We ran HSE06 on a (001)-oriented surface of alpha-cristobalite silicon dioxide (P4_12_12) (thickness t = 5.3 Å) and found that its theoretical smallest direct gap is 5.266 eV. When bulk SiO2 (P42/mnm) is measured, the optical gap is 8.75 eV (single crystal, 290 K, optical absorption threshold).

We ran GGA-PBEsol on SnAlO3 (P-31m) and found that its theoretical smallest direct gap is 1.988 eV.